[DFT-PBEsol] VSSe, 2D form: avg. NN distance r_NN = 2.369 Å, separation of the outermost nuclei along the surface normal = 3.041 Å, unit-cell parameter a = 3.198 Å, average V-site bond length (6 nearest neighbors) = 2.393 Å
[PET-OMat-S (machine-learned potential)] beta-copper(I) chloride, -1.5% biaxial strain in the (0001) plane: cell volume per atom = 19 Å3/atom [experimental value: unstrained CuCl (P63mc): volume 21.25 Å³/atom (diffraction)]
[DFT-PBEsol] hexagonal K₆CSe (space group P-6m2), at 12 GPa: DOS near E_F (about ±0.2 eV) = 0.477 states/eV per atom
[DFT-PBE] rhombohedral AgF₂H (space group R-3m): E_f = -1.3 eV/atom
[rVV10] ZrAs (space group Fm-3m): DOS near E_F (about ±0.2 eV) = 0.530 states/eV per atom, Fermi velocity averaged over the Fermi surface = 7.038 10⁵ m/s, G_H = 55.79 GPa, Young's modulus (Voigt–Reuss–Hill average) = 143.8 GPa, elastic tensor component C11 = 273.9 GPa, elastic tensor component C12 = 32.93 GPa
[LAK] Cd7ZnSe8 (space group P3m1) (remark: doubtful: it includes the strain energy of another functional's geometry): E_f = -0.8 eV/atom
[DFT-PBE] tetragonal SnCd₃Te₄ (space group P4/mmm) (remark: doubtful): DOS near E_F (about ±0.4 eV) = 0.268 states/eV per atom
[DFT-r2SCAN] tetragonal Au₂CaO₄ (space group I4₁/a): computed direct band gap = 1.982 eV